Task: estimate the DFT-PBEsol result for FeAs₂ (Pnnm).
Answer: lattice parameter along the a axis 5.251 Å, b-axis length 5.912 Å and unit-cell edge length c 2.842 Å
Measurements on it find a = 5.301, b = 5.986, c = 2.882 Å (diffraction, on the paper's own axes).